First-principles data

We ran r²SCAN on NbZr3P8 (No. 6) and found that its bulk modulus is 138 GPa.

When Mg6YLi (No. 215) (compare: mixture) is calculated with RPBE against the same mixture relaxed again, the energy in RPBE above the mixture of its competing phases is 54 meV per atom.

We ran r²SCAN on the (110) surface of Ca3GaO (Pm-3m) and found that its surface energy is 1.05 J/m².

We ran G₀W₀@r2SCAN on AlLi3Cs4As2Te2 (No. 49) and found that its calculated band gap by G0W0 is 2.85 eV.

When Sr2PBr (No. 166) is calculated with r2SCAN+rVV10, the magnetic moment is 0.00 μB per atom.

We ran r²SCAN on a (101)-oriented Sc8Rb3S12 surface (No. 12) and found that its work function is 2.75 eV.

When BiSc3B4O12 (No. 155) is calculated with derived from HSE06, and from the study of self-trapping (r2SCAN, with the carrier's self-interaction removed), with any spin-orbit correction, the calculated band gap, with any spin-orbit shift, less the depth of the self-trapped electron's level is 1.41 eV.

When KHfNbN3 (P4/nmm) is calculated with r²SCAN, the density is 6.63 g/cm³, the energy above competing phases is 122 meV/atom, the cohesive energy is 5.91 eV/atom and the states at Fermi level is 0.45 per eV per atom.

We ran HSE on BeSrGeO4 (No. 9) and found that its calculated band gap is 5.79 eV.

We ran r2SCAN+rVV10 on a (110)-oriented Zr2HfN3 surface (No. 139) and found that its work function is 2.25 eV.

We ran r²SCAN on CuSbSe (Imm2) and found that its density is 5.81 g/cm³, its cohesive energy is 3.02 eV/atom and its states at Fermi level is 0.503 per eV per atom.

We ran r²SCAN on NaGeNbO5 (No. 14) and found that its magnetic moment is 0.00 μB per atom.

We ran DD-RSH-CAM with spin-orbit coupling on Ag15Li3IBr17 (No. 157) and found that its calculated excess of the least direct gap over the band gap by DD-RSH-CAM is 0.00 eV.

When a (110)-oriented CuBaGe surface (No. 198) is calculated with r2SCAN+rVV10, the work function is 2.18 eV.

We ran r²SCAN on Cu7Pt2Mg4Ba2 (No. 166) and found that its surface energy of the lowest termination of the easiest face is 0.15 J/m² and its work function of the lowest termination of the easiest face is 1.83 eV.

When a (001)-oriented CdHg5Nb3Ta18Ti3 surface (No. 35) is calculated with RPBE, the adsorption energy of H by RPBE is -0.05 eV, the adsorption energy of OH by RPBE is 0.21 eV and the adsorption energy of H less that of OH by RPBE is -0.26 eV.

When SnBaAs2 (No. 15) is calculated with r²SCAN, the volume is 31.9 Å³ per atom.

We ran rev-vdW-DF2 on Sb3AsI12Br8Cl24 (P-1) and found that its volume is 32.6 Å³ per atom.

We ran r2SCAN+U on FeNi19O20 (No. 12) and found that its magnetic moment is 0.00 μB per atom.

When CsAuGa2S4 (P2/m) is calculated with r2SCAN+rVV10, the magnetic moment is 0.00 μB per atom.

We ran r²SCAN on BiAs3O6 (P212121) and found that its calculated band gap is 2.73 eV.

We ran r²SCAN on RhOs3Ca2 (No. 194) and found that its volume is 17.7 Å³ per atom.

We ran r2SCAN+rVV10 on SnAg2Ca6Cs2Sb3 (No. 99) and found that its magnetic moment is 0.00 μB per atom.

We ran HSE on K8OSe3 (No. 221) and found that its formation energy is -1.09 eV per atom.

We ran a learned potential, on a structure that the potential relaxed and DFT didn't on BaTlF5 (No. 148) and found that its volume by a learned potential, on a structure that it relaxed and DFT didn't is 15.41 Å³ per atom, its formation energy by a learned potential, on a structure that it relaxed and DFT didn't is -2.892 eV per atom and its energy above rivals by a learned potential, on a structure that it relaxed and DFT didn't is 39 meV per atom.

When Ir2Ca4Si (No. 123) is calculated with r²SCAN, the magnetic moment is 0.00 μB per atom.

When Ti6O11 (No. 12) is calculated with r²SCAN, the volume is 11.1 Å³ per atom. As measured, it has a volume of 11.48 Å³/atom (diffraction).

When a (110)-oriented BiRu4Sc3 surface (No. 229) is calculated with RPBE, the adsorption energy of N by RPBE is -1.56 eV.

When ordered In0.5Al1.5O3 (No. 33) is calculated with r²SCAN, the magnetic moment is 0.00 μB per atom.

When a (023)-oriented Mo3N5 surface (No. 63) is calculated with r2SCAN+rVV10, the work function is 4.93 eV.

When yttrium ruthenate pyrochlore is calculated with r²SCAN, the bulk modulus is 208 GPa.

We ran r²SCAN on W2PtMgY2O12 (No. 4) and found that its density is 7.52 g/cm³, its energy above competing phases is 44 meV/atom and its cohesive energy is 6.27 eV/atom.